Simulation summary

Q: What does revPBE give for CuPt-ordered Ga$_{0.5}$Al$_{0.5}$As(11$\bar{2}$0) (8.0 Å slab)?
A: The EA is 3.95 eV.

Q: What does RPBE give for a slab cut parallel to the (100) plane of BaHCl (barium hydride chloride) (~9 Å thick, outermost Ba replaced by Sr)?
A: The EA is 1.35 eV.

Q: What does WC give for the (0001) face of GaAs (gallium(III) arsenide) (No. 166) (6.7 Å slab)?
A: The EA is 4.07 eV.
In the lab, GaAs (F-43m) shows an electron affinity of 4.07 eV (p-type).

Task: estimate the HSE06@PBE result for the (0001) surface of SiGe (R-3m) (6.4 Å film, hydrogen-capped).
Answer: EA 2.99 eV

Q: What does GGA-PBE give for the point defect $\mathrm{Nb_{Ta}}^{×}$ in NbTa$_{2}$C$_{3}$ (No. 139) (calculated in a cell of 30 atoms)?
A: The electronic density of states near the Fermi level (within about 0.4 eV) is 0.316 states/eV per atom.

Task: estimate the vdW-DF2 result for a 2D sheet of MoW$_{2}$S$_{3}$Se$_{3}$ (No. 8) (layer count 2) (remark: doubtful).
Answer: EA 4.15 eV

Q: What does DFT-LDA give for the (111) face of W (wolfram) (10.1 Å slab)?
A: The work function Φ is 4.53 eV.
Experiment gives it a work function of 4.39 eV (single crystal, (111) face, Nichols data set).

Q: What does GGA-PBE give for the (11-20) surface of Cs2O (R-3m) (4.3 Å film)?
A: The EA is 1.34 eV.
When Cs2O (R-3m) is measured, the electron affinity is 0.6 eV.

Q: What does LAK give for a 2D sheet of Ge$_{2}$CO$_{2}$ (No. 119) (layer count 4)?
A: The ionization potential (IP) is 7.99 eV.

Q: What does r²SCAN give for a slab cut parallel to the (010) plane of Ta$_{2}$O$_{5}$ (tantalum(V) oxide) (~13 Å thick, outermost O replaced by Se)?
A: The electronic density of states near the Fermi level (within about 0.2 eV) is 0.388 states/eV per atom.

Task: estimate the GGA-PBE result for cuprite-type argentous oxide.
Answer: volume 18.6 Å^3/atom
As measured, it has a volume of 17.50 Å³/atom (diffraction).

Task: estimate the revPBE result for a slab cut parallel to the (110) plane of CuAl$_{2}$ (~12 Å thick, outermost Al replaced by Pt).
Answer: work function Φ 4.58 eV

Task: estimate the GGA-PBE result for orthorhombic bismuth triselenide(001) (22.9 Å slab).
Answer: surface energy γ 0.19 J/m2

Q: What does GGA-PBE give for a slab cut parallel to the (010) plane of FeCo (approx. thickness: 12 Å, orientation: {110} (parent cubic basis), substitution: Mn for outermost Fe)?
A: The magnetic moment is 2.24 Bohr magnetons per atom.

Task: estimate the GGA-PBEsol result for SnHf(001) (No. 198) (5.6 Å slab).
Answer: mean distance to the closest neighbouring atom 2.889 angstrom, slab thickness between the outermost nuclei 3.687 angstrom and minimum atomic pair distance r$_{min}$ 2.874 angstrom

Task: estimate the DFT-LDA result for D019 WIr3 (P63/mmc) (remark: doubtful).
Answer: electronic density of states near the Fermi level (within about 0.2 eV) 0.619 states/eV per atom

Task: estimate the GGA-PBEsol result for a (111) film of Cu3Ni (about 8 Å thick, with Co for the outermost Cu).
Answer: mean distance to the closest neighbouring atom 2.448 angstrom, thickness t measured between outermost atomic centres 6.109 angstrom and distance from a substituted site to the nearest host atom in the film 2.419 angstrom

Task: estimate the GGA-PBEsol result for TiCo(110) (No. 221) (6.2 Å slab) (remark: doubtful).
Answer: calculated energy band gap 0.00 eV
Experimentally, bulk TiCo (Pm-3m) has a band gap of 0 eV (a metal, no gap).

Task: estimate the GGA-PBEsol result for L10 FeNi(110) (14.0 Å slab).
Answer: mean distance to the closest neighbouring atom 2.450 angstrom, slab thickness between the outermost nuclei 12.22 angstrom and minimum atomic pair distance r$_{min}$ 2.423 angstrom

Task: estimate the PW91 result for the (001) face of TiN (titanium mononitride) (4.2 Å slab) (remark: doubtful: it includes the strain energy of another functional's geometry).
Answer: surface energy γ 1.32 J/m2

Task: estimate the rVV10 result for Bi substituting for Te in MoSeTe (P-6m2) (1 in 8).
Answer: energy of substitution 1.22 eV

Q: What does GGA-PBEsol give for the point defect $\mathrm{Co_{Fe}}$ in FeMnCa$_{2}$Si$_{2}$ (No. 115) (1-in-4 replacement)?
A: The cell parameter a is 3.901 angstrom, the lattice parameter c is 7.369 angstrom, the mean dopant–neighbour distance over the 4 closest atoms is 2.302 angstrom and the lattice volume change on a per-atom basis is -0.242 %.

Task: estimate the EAM (force field) result for the (111) face of Ni (nickel) (13.8 Å slab).
Answer: surface energy γ 1.44 J/m2
Experimentally, Ni (Fm-3m) has a mean surface energy of 1.9 J/m² (at high temperature, weighted wire creep).

Q: What does PET-OMat-S (machine-learned potential) give for GaPb2Sn2 (P2/c)?
A: The heat of formation is 0.02 eV/atom.

Task: estimate the r²SCAN result for the point defect $\mathrm{P_{Ge}}$ (site 3 of 3) in ordered Ge$_{0.25}$Si$_{0.75}$ (No. 156) (1-in-9 replacement) (remark: doubtful).
Answer: M$_{tot}$ per cell 0.303 μB and maximum spin magnetic moment on a single atom 0.018 μB

Q: What does GGA-PBE give for Zr2CSe (R-3m)?
A: The electronic density of states near the Fermi level (within about 0.2 eV) is 0.296 states/eV per atom and the average band velocity magnitude at E$_{F}$ is 3.622 10⁵ m/s.

Q: What does HSE06@PBE give for a 2D sheet of BN (boron nitride) (No. 187) (layer count 4) (remark: doubtful)?
A: The ionization potential (IP) is 6.68 eV.

Task: estimate the GGA-PBE result for K$_{3}$BrI$_{2}$ (No. 164).
Answer: cell parameter a 4.943 angstrom, lattice parameter c 12.15 angstrom, density 2.914 g cm⁻³, mean distance to the closest neighbouring atom 3.475 angstrom and minimum atomic pair distance r$_{min}$ 3.398 angstrom

Task: estimate the PET-MAD-S 1.6+D3(BJ) (machine-learned potential) result for the point defect $\mathrm{Al_{Zn}}$ (site 1 of 5) in Zn$_{5}$HgS$_{3}$Se$_{3}$ (No. 156) (1-in-15 replacement).
Answer: energy of substitution -0.14 eV

Q: What does GGA-PBEsol give for the point defect $\mathrm{H_{i}}^{×}$ in Sc$_{7}$Cl$_{10}$ (heptascandium decachloride) (No. 12) (51-atom supercell, Cl-rich conditions)?
A: The energy of formation is -1.21 eV.

Q: What does GGA-PBEsol give for the point defect $\mathrm{Bi_{Nb}}$ in NbHfN$_{2}$ (No. 164) (1-in-8 replacement)?
A: The electronic density of states near the Fermi level (within about 0.4 eV) is 0.257 states/eV per atom.

Task: estimate the SevenNet-l3i5 (machine-learned potential) result for F substituting for N (next to 2 Hf and 4 Zr) in HfZrN2 (P4/mmm) (under +1% of biaxial strain in the (001) plane, 1 in 16).
Answer: energy of substitution -0.12 eV